| crystal | symmetry | system | measured | method | remark | result |
|---|---|---|---|---|---|---|
| ordered In0.25Ga0.25Al0.5As0.5Sb0.5 | No. 42 | - | - | DFT-PBE | doubtful: the gap is so narrow that the bands may be inverted | conduction-band effective mass 0.03 m_e |
| zinc blende boron phosphide | No. 216 | neutral B antisite on the P site, P-rich limit, 54-atom supercell | - | DFT-PBEsol | doubtful | formation energy E_f 4.10 eV |
| wurtzite gallium arsenide | No. 186 | (10-10) face, 13.7 Å slab | GaAs (F-43m): ionisation energy = 5.4 eV (clean surface prepared in UHV, approximate) | DFT-PBEsol | - | ionization energy 4.83 eV |
| Fe3CoNi3 | No. 44 | (100) face, 3.7 Å slab | - | MACE-MPA-0 (machine-learned potential) | - | surface energy per unit area 2.28 J/m^2 |
| VGe3 | No. 223 | - | - | DFT-PBE | - | lattice parameter along the a axis 5.098 Å |
| NiCuAl | No. 156 | - | - | DFT (LDA) | - | density of states within about 0.4 eV of the Fermi energy 0.577 states/eV per atom |
| CdI2-type MgBr2 | P-3m1 | sheet, 2 layers | - | DFT-HSE06 | - | ionization energy 8.17 eV |
| CoNiSi4 | No. 166 | neutral Ni-site vacancy, 24-atom simulation cell, with respect to the elemental phases | - | DFT-PBE | - | formation energy E_f 2.67 eV |
| In2GaAs3 | No. 156 | (11-20) face, 6.4 Å slab | - | DFT-HSE06 | - | calculated direct gap Eg,dir 1.423 eV |
| GaAlNP | No. 156 | (11-20) face, 7.0 Å slab | - | DFT-PBE | doubtful: it includes the strain energy of another functional's geometry | surface energy per unit area 0.35 J/m^2 |
| NaTaO3 (sodium tantalate) | No. 167 | - | NaTaO3 (Pnma): volume = 12.54 Å³/atom (diffraction) | DFT-r2SCAN | - | average volume per atom 11.8 Å^3/atom |
| PdNiSi2 | Pmn21 | Fe substituting for Pd, 1 in 8 | - | DFT-PBEsol | - | substitution energy E_sub -0.23 eV |
| thortveitite (Sc2Si2O7) | C2/m | neutral O vacancy (site 3 of 3), 33-atom cell, from the pure elements | - | SevenNet-l3i5 (machine-learned potential) | - | formation energy E_f 6.47 eV |
| YScInN3 | No. 164 | O atom occupying a N lattice site (next to 3 In and 3 Sc), 1 out of 18 | - | DFT-PBEsol | doubtful | total magnetic moment per cell 0.234 μ_B; maximum local spin moment 0.023 μ_B |
| Sn2GeSi | P3m1 | In substituting for Ge (site 2 of 2), 1 in 8 | - | PET-OMAD-S (machine-learned potential) | - | substitution energy E_sub 0.54 eV |
| silicon-I | - | (111) face, slab thickness 15.7 Å, H-passivated | bulk Si (cubic, Fd-3m): band gap = 1.11 eV | DFT-HSE06 | - | calculated energy gap 1.53 eV |
| delafossite CuRhO2 | R-3m | (11-20) surface, 7.7 Å film | - | DFT-PBEsol | - | surface energy per unit area 1.41 J/m^2 |
| LaRu3Si2 | No. 191 | Zr atom occupying a La lattice site, 1 out of 9 | - | DFT-r2SCAN | doubtful: the cells may differ in a second way, such as a distortion that only some of them made, so their differences needn't come from the stated change | density of states within about 0.4 eV of the Fermi energy 0.698 states/eV per atom |
| ordered Ge1.5Si1.5N4 | No. 5 | Ga atom occupying a Si lattice site (site 2 of 2), 1 out of 6 | - | DFT (LDA) | - | total magnetic moment per cell 0.953 μ_B; maximum local spin moment 0.068 μ_B |
| AuSn4 | - | (001) film, t ≈ 10 Å, outermost Sn atoms replaced with In | - | DFT-r2SCAN | - | density of states within about 0.2 eV of the Fermi energy 0.391 states/eV per atom |
| NbZrO4 | P-4m2 | F substituting for O (next to 2 Zr), 1 in 16 | - | DFT-PBE | - | substitution energy E_sub 0.86 eV |
| InTe (indium monotelluride) | No. 160 | - | InTe (I4/mcm): band gap = 0.22 eV (polycrystal, optical absorption) | r2SCAN+D3(BJ) | - | calculated direct gap Eg,dir 0.641 eV |
| Pd2AgSn2 | P3m1 | (11-20) surface, 8.9 Å film | - | DFT-PBEsol | - | surface energy per unit area 0.97 J/m^2 |
| MnCoPtNi | Pmm2 | (110) surface, 4.3 Å film | - | DFT-PBEsol | - | magnetic moment 1.66 μB/atom |